Calculated properties

Formula; Space group; System; experimental value; Method; Remark; Result
SnSi3Ge4; Cm; +1.6% biaxial strain in the (001) plane, other dimensions held; -; DFT (PBE); -; "avg. NN distance rNN 2.473 Å; shortest Si–neighbor distance in the first coordination shell 2.427 Å; maximum distance from Si to its first-shell neighbors 2.531 Å"
La6PbSn; P4/mmm; -; -; SevenNet-l3i5 (machine-learned potential); -; volume 32 Å3/atom
Ge5Si; Imm2; -1% uniaxial strain along [100]; -; GFN1-xTB (tight binding); -; wavenumber of the lowest-lying optical phonon at the Brillouin zone centre (negative if imaginary) 65.04 cm^-1
TiSi2NbC4; P3m1; -0.8% biaxial strain in the (0001) plane; -; DFT (PBE); -; DOS near EF (about ±0.2 eV) 0.319 states/eV per atom
HfTiNb2O8; C222; -; -; MACE-MPA-0 (machine-learned potential); without LO-TO splitting; highest-frequency Γ mode without LO–TO splitting 567 cm^-1
silicon; -; sheet; -; HSE03; doubtful; work function φ 4.6 eV
FeCoB2; Pmc21; -3.6% biaxial strain in the (001) plane, other dimensions held; -; PET-OMat-S (machine-learned potential); -; "E(ε) − E(0) 46.67 meV per atom; average of the two in-plane principal stresses (tension taken as positive) -29.24 GPa"
Ta4NbC5; I4/mmm; at 2 GPa; -; DFT (PBE); -; "lattice parameter a 3.159 Å; c 22.33 Å; ρ_calc 13.06 g/cc; avg. NN distance rNN 2.226 Å; shortest Nb–neighbor distance in the first coordination shell 2.234 Å; maximum distance from Nb to its first-shell neighbors 2.244 Å"
PbGe; F-43m; -; -; PBEsol+SOC; -; "DOS near EF (about ±0.2 eV) 0.175 states/eV per atom; Fermi velocity averaged over the Fermi surface 8.041 10⁵ m/s"
sodium bismuth sulfide; R-3m; +3% uniaxial strain along [11-20]; -; r2SCAN meta-GGA; -; volume 24 Å3/atom
Co3PdSi4; R3; -; -; PET-OMat-S (machine-learned potential); -; C44 77.16 GPa
Zn6SeS2Te3; P31m; -; -; HSEsol; -; calculated smallest direct gap 1.249 eV
Sn3S2Se4; -; sheet; -; r²SCAN+rVV10; doubtful; electron affinity (EA) 5.1 eV
AlN; Fm-3m; -; AlN (P63mc): volume = 10.43 Å³/atom (diffraction); DFT (PBE); -; volume 8 Å3/atom
Sr2TiRuO6; I4/m; -; -; DFT (PBE); -; "DOS near EF (about ±0.4 eV) 0.286 states/eV per atom; spin polarisation in the vicinity of the Fermi level -53.78 %; largest local magnetic moment (spin contribution) 1.369 μB"
AuAlTeSe; P4/nmm; -; -; DFT (PBEsol); doubtful; c 12.52 Å
Ca3Ga2O5Cl2; I4/mmm; -1% uniaxial strain along [110]; -; PBE+D3(BJ); -; "E(ε) − E(0) 0.963 meV per atom; uniaxial stress (tension positive) -2.074 GPa"
MgO; R-3m; -; -; rigid-ion Morse (force field); -; energy relative to the rock-salt phase 54.15 meV per atom
SnC3O8; C2; -; -; HSE06@PBE; -; calculated smallest direct gap 4.839 eV
BiScSTe2; -; sheet, +2% biaxial strain in its plane; -; MACE-MPA-0 (machine-learned potential); -; "E(ε) − E(0) 5.300 meV per atom; mean in-plane stress (σxx + σyy)/2 (negative in compression) 1.394 N/m"
Al2PSb; R3m; at 6 GPa; -; DFT (PBEsol); without LO-TO splitting; highest-frequency Γ mode without LO–TO splitting 454 cm^-1
Mg2TiO4; P4122; -3% biaxial strain in the (001) plane; -; AM05; -; average electron effective mass 3.76 m₀
rhombohedral lanthanum gallate; -; started as R-3c; -; MACE-MPA-0+D3(BJ) (machine-learned potential); -; formation energy -2.9 eV/atom
PbBiGaTe4; I-4m2; -; -; r2SCAN meta-GGA; -; volume 35 Å3/atom